Task: estimate the DFT (PBEsol) result for rhombohedral ordered Mg0.6Zn0.4S0.6Se0.4 (space group R3m) (-0.75% [1-100] uniaxial strain).
Answer: lattice constant a 3.976 Å, lattice constant c 48.95 Å, density 3.384 g/cm³, mean distance to the nearest neighbour 2.392 Å, shortest distance from Mg to its first shell of neighbours 2.433 Å and longest distance from Mg to its first shell of neighbours 2.580 Å

When PdTiGe (P-62m) is measured, a = 6.603, c = 3.7 Å (293 K, diffraction).
Task: estimate the r2SCAN meta-GGA result for hexagonal PdTiGe (space group P-62m).
Answer: lattice constant a 6.593 Å, lattice constant c 3.716 Å, density 8.080 g/cm³ and mean distance to the nearest neighbour 2.562 Å

Task: estimate the r2SCAN meta-GGA result for monoclinic BeCsBrCl2 (space group Cc) (+1.2% [100] uniaxial strain).
Answer: lattice constant a 7.513 Å, lattice constant b 14.20 Å, lattice constant c 5.942 Å, density 3.067 g/cm³, mean distance to the nearest neighbour 2.349 Å and shortest distance from Cs to its first shell of neighbours 3.556 Å

Task: estimate the DFT (PBEsol) result for LaCoNiAs2 (space group I-4m2) (-2% uniaxial strain along [001]).
Answer: lattice constant a 4.087 Å, lattice constant c 9.897 Å, density 8.162 g/cm³, mean distance to the nearest neighbour 2.504 Å, shortest distance from La to its first shell of neighbours 3.189 Å and longest distance from La to its first shell of neighbours 3.209 Å

Q: What does r2SCAN meta-GGA give for orthorhombic InRh3Mg2 (space group Cmmm)?
A: The lattice constant a is 4.417 Å, the lattice constant b is 13.25 Å, the lattice constant c is 3.145 Å, the density is 8.521 g/cm³, the mean distance to the nearest neighbour is 2.692 Å and the shortest distance from Rh to its first shell of neighbours is 2.682 Å.

When CdCu2SiS4 (Pmn21) is measured, a = 7.609, b = 6.481, c = 6.249 Å (single crystal, 296 K, single-crystal XRD, on the paper's own axes). When unstrained CdCu2SiS4 (orthorhombic, Pmn21) is measured, the density is 4.27 g/cm³ (X-ray density).
Q: What does r2SCAN meta-GGA give for orthorhombic CdCu2SiS4 (space group Pmn21) (-0.75% [010] uniaxial strain)?
A: The lattice constant a is 7.636 Å, the lattice constant b is 6.392 Å, the lattice constant c is 6.247 Å, the density is 4.312 g/cm³, the mean distance to the nearest neighbour is 2.229 Å and the shortest distance from Cu to its first shell of neighbours is 2.290 Å.

Task: estimate the DFT (PBEsol) result for cubic Pd7Co (space group Fm-3m).
Answer: lattice constant a 7.686 Å, density 11.76 g/cm³ and mean distance to the nearest neighbour 2.717 Å

Task: estimate the r2SCAN meta-GGA result for cubic AlIrMo6 (space group Pm-3).
Answer: lattice constant a 4.959 Å, density 10.82 g/cm³ and mean distance to the nearest neighbour 2.531 Å

In experiments on KCN (cubic, Fm-3m), the density is 1.52 g/cm³ (298 K).
Task: estimate the DFT (PBEsol) result for KCN (space group Cc).
Answer: lattice constant a 7.347 Å, lattice constant b 4.383 Å, lattice constant c 8.808 Å, density 1.608 g/cm³, mean distance to the nearest neighbour 1.723 Å and mean distance from N to its nearest neighbour 1.176 Å

When YSi2 (P6/mmm) is measured, a = 3.83, c = 4.14 Å (diffraction) and the density is 4.265 g/cm³ (hexagonal, X-ray).
Task: estimate the r2SCAN meta-GGA result for hexagonal yttrium disilicide.
Answer: lattice constant a 4.073 Å, lattice constant c 3.994 Å, density 4.199 g/cm³ and mean distance to the nearest neighbour 2.596 Å

Q: What does DFT (PBEsol) give for Mg2GaGe (space group C2)?
A: The lattice constant a is 4.101 Å, the lattice constant b is 9.653 Å, the lattice constant c is 3.964 Å, the density is 4.041 g/cm³, the mean distance to the nearest neighbour is 2.627 Å and the mean distance from Ge to its 9 nearest neighbours is 2.810 Å.

Task: estimate the r2SCAN meta-GGA result for tetragonal Co5NbTi4 (space group P4/mmm) (at 3 gigapascals).
Answer: lattice constant a 2.988 Å, lattice constant c 14.96 Å, density 7.195 g/cm³, mean distance to the nearest neighbour 2.572 Å, shortest distance from Co to its first shell of neighbours 2.546 Å and longest distance from Co to its first shell of neighbours 2.988 Å